DFT results

Rh3AsP (space group I212121)
functional: PBEsol
calculated bandgap energy: 0.00 eV

cubic Ir-Cu compound IrCu (space group Pm-3m)
functional: HSE12
K0: 254 GPa

monoclinic strontium magnesium tin nitride (SrMg3SnN4) (space group Cm), +2.25% (001) biaxial strain, out-of-plane dimension fixed
functional: r2SCAN+rVV10
E_strain: 10.54 meV/atom
average of the two in-plane principal stresses (tension taken as positive): 5.071 GPa

tetragonal gallium(III) nitride (space group P4_2/mnm), pressurized to 8 GPa
functional: PBEsol
volume: 11.4 Å3/atom
measured: GaN (P63mc) at ambient pressure: volume 11.52 Å³/atom (diffraction)

monoclinic barium tantalum niobium oxide (BaTaNbO6) (space group Cm), -0.75% [001] uniaxial strain
functional: PBEsol
remark: without LO-TO splitting
highest-frequency Γ mode without LO–TO splitting: 836 cm-1

AgGa2Ge (space group P4/mmm)
functional: HSE06
ΔEf: 0.19 eV/atom

fcc copper
functional: optB86b-vdW
density of states within about 0.2 eV of the Fermi energy: 0.297 states/eV per atom
average band velocity magnitude at EF: 11.05 10⁵ m/s
polarization-averaged intraband plasma energy: 9.078 eV
direction-averaged ρλ: 6.644 10⁻¹⁶ Ω m²
measured: plasma energy 8.8 eV (Drude fit to optical data)

MgTiO3 (space group Cmcm)
functional: MACE-MPA-0+D3(BJ) (machine-learned potential)
ΔEf: -3.05 eV/atom
measured: MgTiO3 (R-3): formation enthalpy -1570 kJ/mol (298 K, Kubaschewski's thermochemical tables)